Compound	Space group	Case	Theory	Remark	Result	experiment
ZrHfSe2Te2	P-3m1	-	r2SCAN+D3(BJ)	-	volume 28.0 Å³/atom	-
A15 Cr3Pt	Pm-3n	-	DFT-HSE06	-	volume 12.2 Å³/atom	volume 13.08 Å³/atom (diffraction)
Al4Ni3Sc	Im-3m	-	vdW-DF-C09	doubtful: it includes the strain energy of another functional's geometry	energy of formation -0.31 eV/atom	-
MgCu2SiSe2Te2	Fmm2	-	PET-OMat-S+D3(BJ) (machine-learned potential)	-	shear modulus (Hill average) 20.84 GPa; Young's modulus (Hill average) 55.90 GPa; Poisson's ratio (Hill average) 0.341; longitudinal speed of sound in a polycrystal 4.118 km/s; transverse speed of sound in a polycrystal 2.022 km/s; elastic Debye temperature 233.9 K	-
Mn2Mg2SeTe3	P-4m2	-	AM05	not the ground state	net moment 1.25 μB/atom	-
AlB5P5As	Pm	+1% axial strain in the [010] direction	DFT-r2SCAN	-	computed band gap 0.25 eV	-
Zn3CdSeS3	Amm2	-	DFT-PBEsol	-	transverse speed of sound in a polycrystal 2.389 km/s; elastic Debye temperature 287.7 K	-
cubic distrontium silicide	-	(001) in-plane biaxial strain of +1.6%	DFT-PBEsol	-	computed band gap 0.22 eV	-
Al4InPAs4	R3m	(0001) in-plane biaxial strain of +1%	PET-OMat-S+D3(BJ) (machine-learned potential)	-	energy relative to the unstrained cell 2.134 meV/atom; mean in-plane stress, positive in tension 1.453 GPa	-
barium fluorotitanate	R-3m	-1.2% axial strain in the [11-20] direction	DFT-r2SCAN	-	mean transverse strain 0.341 %	-
indium monoantimonide	I4_1/amd	-	PET-MAD-S 1.6 (machine-learned potential)	-	volume 27.1 Å³/atom	InSb (F-43m): volume 34.12 Å³/atom (diffraction)
CdAu3Y4	P4/mmm	same cell size and shape as Y4Au3Zn	DFT-HSE06	without LO-TO splitting	top optical phonon 183 cm-1	-